Ge substituting for Ga (site 2 of 3) in Tb2CoGa8 in P4/mmm (12.5% Ge) was studied in HSE06 (remark: not the ground state), where its density of states within about 0.4 eV of the Fermi level equals 0.312 states/eV per atom, its spin polarisation near the Fermi level equals -1.31 %, its net spin moment of the cell equals 11.71 μB and its largest spin moment on one atom equals 6.078 μB. Within AM05, the (11-20) MgSc2Au4In surface in R-3m, #166 (slab thickness = 11.7 Å) (remark: doubtful: it includes the strain energy of another functional's geometry) is found to have a surface energy of 1.28 J/m2. the (010) Ag5Cu4 surface in Fmm2, #42 (slab thickness = 11.8 Å) was studied in r2SCAN, where its work function equals 4.27 eV. As measured, LiTaO3 (R3c) has a = 5.159, c = 13.745 Å (powder XRD). ferroelectric LiTaO3 in R3c, #161 was studied in HSE06, where its lattice constant a equals 5.139 Å and its lattice constant c equals 13.78 Å. Within LDA, LaAgSeTe in P2_1/c, #14 is found to have a computed widest gap near the Fermi level of 0.579 eV and a computed gap between filled and empty levels of 0.579 eV. Zr3TiSb2As2 in P3m1, #156 was studied in r2SCAN, where its lattice constant a equals 3.889 Å and its lattice constant c equals 13.18 Å. MgTiZn6 in P4/mmm, #123 was studied in vdW-DF2, where its density of states within about 0.4 eV of the Fermi level equals 0.536 states/eV per atom. A neutral vacant Pt site (Va_{Pt}) (next to 12 Mo) in WMo8Pt3 in P2/m, #10 (24-atom cell, chemical potentials of the pure elements) was studied in r2SCAN+SOC (remark: doubtful: it includes the strain energy of another functional's geometry), where its defect formation energy equals 4.15 eV. Within MACE-MPA-0 (machine-learned potential), RhAg8 in I4/mmm, #139 is found to have an energy of formation of 0.08 eV/atom. the (110) SrCO3 surface in Ama2, #40 (slab thickness = 10.7 Å) was studied in HISS, where its computed band gap equals 6.65 eV. A neutral Te vacancy (site 1 of 7) in WMo3STe7 in Cm (24-atom cell, from the pure elements) was studied in r2SCAN+rVV10, where its defect formation energy equals 2.84 eV. Within rVV10, Sn4PtS8Se2 in P3m1 is found to have a shear modulus (Hill average) of 21.27 GPa, a Young's modulus (Hill average) of 53.93 GPa, an elastic constant C11 of 120.6 GPa, an elastic constant C12 of 36.39 GPa and an elastic constant C13 of 20.24 GPa.